Calculated properties

r²SCAN run on Sc2O3 (P-3m1) (remark: doubtful: it includes the strain energy of another functional's geometry) finished: energy relative to the R-3c structure = 91.81 meV/atom
GGA-PBE run on SnGeBi2Sb2Te8 (P2) (remark: doubtful: the gap is so narrow that the bands may be crossed or inverted) finished: calculated smallest direct gap = 0.147 eV
HSE06@PBE run on InGa2AlS6 (R3) finished: calculated band gap = 1.95 eV
MACE-MPA-0 (machine-learned potential) run on CrMnO₄ (Cmmm) finished: bulk modulus = 206 GPa
PBE+D3(BJ) run on SnPtS2Se2 (Pm), +4.5% biaxial strain in the (001) plane finished: volume = 21.5 Å³/atom
SevenNet-0 (machine-learned potential) run on InAlO₃ (C2/m) finished: volume = 11.3 Å³/atom
GGA-PBE run on Ga₂AlBN₄ (Cm) (remark: doubtful) finished: hole mass (harmonic mean over directions) = 0.658 m_e
PET-OMAD-S (machine-learned potential) run on BaSr2Ge3O9 (P4/mmm), +4.5% biaxial strain in the (110) plane finished: volume = 12.2 Å³/atom
LDA run on ZrS₂ (zirconium disulphide), ultrathin sheet, -0.75% biaxial strain in its plane finished: electron affinity = 5.57 eV
RPBE run on VSi (Fm-3m) finished: density of states at the Fermi level = 1.051 states/eV per atom, mean Fermi velocity = 3.514 10⁵ m/s
GGA-PBEsol run on BiMnO2S (Fmm2) finished: density of states within about 0.4 eV of the Fermi level = 0.284 states/eV per atom, largest spin moment on one atom = 2.914 μB
PBE+U run on Cs2K2Mn3O5 (P-1) finished: net magnetic moment = 0.00 μB/atom
PBEsol+D3 run on cubic perovskite lead metagermanate, -2% uniaxial strain along [001] finished: volume = 11.2 Å³/atom; vs measured: unstrained PbGeO3 (R-3): volume 17.08 Å³/atom (293 K, diffraction)
GFN1-xTB (tight binding) run on W2Mo2S7Se (P3m1), -1% biaxial strain in the (0001) plane finished: calculated band gap = 1.25 eV
PET-OMat-S (machine-learned potential) run on CrTiCN (Cm), +1.2% uniaxial strain along [010] finished: energy relative to the unstrained cell = 1.211 meV/atom, uniaxial stress, positive in tension = 3.527 GPa
LDA run on C14 Laves phase TiFe2 (P63/mmc), -2.4% biaxial strain in the (0001) plane (remark: doubtful) finished: net magnetic moment = 0.14 μB/atom
PET-MAD-S 1.6 (machine-learned potential) run on TiSi₂O₆ (C222) finished: volume = 15.6 Å³/atom
PET-OMAD-S (machine-learned potential) run on ZrTaMoSi6 (P2) finished: lowest optical phonon at the zone centre (negative if imaginary) = 126.3 cm⁻¹
PBEsol+U run on CoNi₂WO₆ (R3) finished: largest spin moment on one atom = 2.647 μB
PET-OMat-S (machine-learned potential) run on PtNi₃Si₄ (R3), -4.5% biaxial strain in the (0001) plane finished: energy relative to the unstrained cell = 27.64 meV/atom, mean in-plane stress, positive in tension = -7.578 GPa
r²SCAN+D3(BJ) run on CuBiSCl₂ (Cmcm) finished: mean electron effective mass = 0.46 m_e
r²SCAN run on TiPtSi (Pnma), on the lattice of ZrPtSi finished: calculated band gap = 0.00 eV
PET-OMat-S (machine-learned potential) run on In₅BSbPAs₄ (Pm) finished: volume = 27.1 Å³/atom
r²SCAN run on Pb₂SeTe (P4mm), +1% uniaxial strain along [001] finished: lattice constant a = 4.497 Å, lattice constant c = 6.520 Å, density = 7.820 g/cm³, mean distance to the nearest neighbour = 3.026 Å, shortest distance from Te to its first shell of neighbours = 3.143 Å, longest distance from Te to its first shell of neighbours = 3.377 Å